Calculated properties

With rev-vdW-DF2, we obtain for anorpiment (arsenic trisulfide) (P-1) (at 0.5 GPa) an onset of the high-absorption region (α ≥ 10/μm) of 2.240 eV, a reflectance at 589 nm of 34.39 %, a RI at 589 nm of 3.816, an extinction coefficient at 589 nm of 0.261, a RI at 193 nm of 1.504 and an extinction coefficient at 193 nm of 1.955. Measurements on As2S3 (amorphous) at ambient pressure find a refractive index of 2.4 (infrared).
Calculations on Ni8N (P42/mnm) with DFT (PBEsol) (remark: without LO-TO splitting) yield a highest-frequency Γ mode without LO–TO splitting of 673 cm⁻¹.
With MACE-MPA-0 (machine-learned potential), we obtain for PbPt2Si2 (P6_3/mmc) (remark: without LO-TO splitting) a highest-frequency Γ mode without LO–TO splitting of 297 cm⁻¹.
Calculations on AgTi (P4/mmm) with r2SCAN-L yield a cell volume per atom of 17.0 A^3/atom. Experiment gives it a volume of 17.17 Å³/atom (diffraction).
Calculations on americium oxychloride (P4/nmm) (+2.25% uniaxial strain along [110]) with hybrid DFT (HSE06) yield a largest single-site spin moment (m_max) of 5.436 μB.
With GW (G₀W₀@r2SCAN), we obtain for beta-tin monosulfide (-1% biaxial strain in the (010) plane) a calculated E_g of 0.55 eV. Measurements on unstrained SnS (Pnma) find a band gap of 1.09 eV.
With MGGAC, we obtain for TaMnIr2 (Pmmm) (remark: not the ground state) a total magnetic moment per atom of 0.01 μ_B/atom.
Calculations on Al4Pt2V (R-3m) (+3% uniaxial strain along [1-100]) with DFT (r2SCAN) (remark: not the ground state; doubtful: the result may have an error that comes from the set-up or the analysis) yield a largest single-site spin moment (m_max) of 2.327 μB.
Calculations on ZrSc4O (C2/c) with DFT (r2SCAN) yield a mean density of states in a window of roughly ±0.4 eV centred on E_F of 1.058 states/eV per atom.
With PBE0-1/3+SOC, we obtain for LiIBr2 (R-3m) a calculated lowest direct bandgap of 2.995 eV.
With MACE-MPA-0+D3(BJ) (machine-learned potential), we obtain for C6H2F4O2 (P21/c) (at 1.5 GPa) (remark: doubtful: it relaxed to a cell whose proportions differ from the given one's by over 8%) a cell volume per atom of 9.9 A^3/atom.
With PET-OMat-S (machine-learned potential), we obtain for MnRuCo3Ni3 (Amm2) an enthalpy of formation of 0.05 eV atom⁻¹.
Calculations on Co4CuNi2Pt (P4mm) with hybrid DFT (HSE06) (remark: doubtful: the cell isn't fully relaxed) yield a calculated E_g of 0.00 eV.
With B1WC, we obtain for SnGe2 (C222_1) a calculated lowest direct bandgap of 0.690 eV.
Calculations on PdCo3Fe (P-1) (P-1 order with 75% unlike pairs) with EAM (force field) yield a cell volume per atom of 12.1 A^3/atom.
Calculations on Al2Ga5N7 (Imm2) (Imm2 order with 48% unlike pairs) with SOGGA (remark: doubtful: it includes the strain energy of another functional's geometry) yield an enthalpy of formation of -0.85 eV atom⁻¹.
With hybrid DFT (HSE06), we obtain for Ba2Lu2O5 (P4/mmm) (at 20 GPa) a C33 of 183.0 GPa, a C44 of 42.83 GPa, a ν_VRH of 0.363, an isotropic aggregate V_P of 5.305 km/s, a transverse acoustic velocity v_T in polycrystalline form of 2.461 km/s and a θ_D from the mean sound velocity of 335.6 K.
With DFT (r2SCAN), we obtain for HfRh (Pm-3m) a mass per unit volume of 13.64 g cm⁻³, a mean NN distance of 2.813 Å, a lattice parameter a of 3.248 Å and an average Hf-site bond length (8 nearest neighbors) of 2.813 Å. Measurements on HfRh (Pm-3m) find a = 3.227 Å (CsCl type, X-ray diffraction).
With BEEF-vdW, we obtain for ZnMg7 (P-6m2) (+1% uniaxial strain along [1-100]) an E_strain of 0.350 meV atom⁻¹ and an applied uniaxial stress (σ > 0 for tension) of 0.633 GPa.
With SCAN, we obtain for potassium thiogallate (I-42d) a cell volume per atom of 25.1 A^3/atom.
With non-SCC DFTB+LJ (tight binding), we obtain for C32H16O6 (P2_1/c) (at 3 GPa) a calculated E_g of 2.40 eV.
Calculations on Au3CuHf4Ge8 (I-42m) with PET-OMat-S (machine-learned potential) yield a Hill-averaged shear modulus G_H of 48.37 GPa, a Young's modulus E in the Hill approximation of 126.6 GPa, a C11 of 193.1 GPa, a C12 of 65.28 GPa, a C13 of 79.71 GPa and a C33 of 157.5 GPa.
Calculations on Hf2FeIr (P4/mmm) with MACE-MPA-0 (machine-learned potential) yield a C44 of 73.39 GPa, a ν_VRH of 0.339, an isotropic aggregate V_P of 3.905 km/s, a transverse acoustic velocity v_T in polycrystalline form of 1.928 km/s and a θ_D from the mean sound velocity of 252.4 K.
With vdW-DF-C09, we obtain for barium metatantalate (C2/m) a cell volume per atom of 15.4 A^3/atom.
Calculations on InNi2Pd (I-4m2) with DFT-LDA yield a mean density of states in a window of roughly ±0.2 eV centred on E_F of 1.233 states/eV per atom and an average Fermi velocity of 2.175 10⁵ m/s.
With DFT (PBEsol), we obtain for Al5P2As3 (I-4m2) (at 2 GPa) a calculated lowest direct bandgap of 1.373 eV.
Calculations on ZnKAs (P6_3/mmc) with DFT (PBEsol) yield a m_h* (harmonic average over directions) of 0.080 m₀.
With SevenNet-l3i5 (machine-learned potential), we obtain for TiMgInCl6 (P312) (on the lattice of InCdTiCl6) a Hill-averaged shear modulus G_H of 6.42 GPa, a Young's modulus E in the Hill approximation of 16.49 GPa, a C11 of 30.99 GPa, a C12 of 12.80 GPa, a C13 of 6.25 GPa and a C33 of 13.90 GPa.
With PET-OMat-S (machine-learned potential), we obtain for AlTa2V3 (P4/mmm) a cell volume per atom of 15.5 A^3/atom.
With hybrid DFT (HSE06), we obtain for Ga2K2As3 (P2_1/c) (+1.5% uniaxial strain along [100]) a calculated E_g of 1.76 eV.
With hybrid DFT (HSE06), we obtain for NbZn2Co (P4/mmm) (remark: without LO-TO splitting) a highest-frequency Γ mode without LO–TO splitting of 295 cm⁻¹.
Calculations on InGaSSe (R3m) (-0.8% biaxial strain in the (0001) plane) with rVV10 (remark: doubtful: the gap is so narrow that the bands may be inverted) yield a m_h* (harmonic average over directions) of 0.123 m₀.